Computed values

Crystal & Space group & System & measured & Theory & Remark & Result \\
\hline
CuCdAlTe₃ & Cm & (010) surface, 8.7 Å thick film & - & HISS & - & ionization potential (IP) 5.9 eV \\
Zr & Fm-3m & W_Zr center, 1-in-27 replacement & - & r²SCAN & - & ΔE_sub 1.3 eV \\
Ta₂W₃S₉Se & R3m & V_S× center (site 7 of 9), 45-atom host supercell & - & r²SCAN+rVV10 & - & DOS within ~0.4 eV of EF 0.233 states/eV per atom \\
Ge₄Se₃Te & P2₁/m & sheet, 1-layer & - & HSE12s & - & ionization potential (IP) 4.8 eV \\
TiNb₂Mn₃ & P4/mmm & - & - & MACE-MPA-0 (machine-learned potential) & - & average volume per atom 14 Å³/atom \\
IrRh₄ & R-3m & - & - & r²SCAN & - & average volume per atom 14 Å³/atom \\
LaAgSeSO8 & P3m1 & - & - & GGA-PBEsol & - & average volume per atom 16 Å³/atom \\
CoAl₅ & I4/mcm & Cu_Co center, 1-in-4 replacement & - & HISS & - & DOS within ~0.4 eV of EF 0.237 states/eV per atom \\
Ti₄Ta₄W₃ & C2/m & (110) surface, 8.9 Å thick film & - & EAM (force field) & - & surface formation energy 2.1 J/m2 \\
Zn₂WO₄ & C2/c & (001) surface, 10.8 Å thick film & - & WC & doubtful: it includes the strain energy of another functional's geometry & surface formation energy 1.0 J/m2 \\
Mo₅Ag & C2/m & (110) surface, 7.7 Å thick film & - & HSE06 & - & WF 3.9 eV \\
Pb2CoTeO6 & C2/m & - & Pb2CoTeO6 (monoclinic ordered double perovskite, P21/c): ordered moment = 2.43 μB (for Co, 5 K, neutron powder diffraction) & GGA-PBEsol & - & largest on-site spin moment 2.478 μ_B \\